HSE06 run on ZnIn2S4 in P63mc finished: theoretical bandgap energy = 1.1 eV [experiment: band gap = 2.4 eV (hexagonal, powder, UV-vis diffuse reflectance)]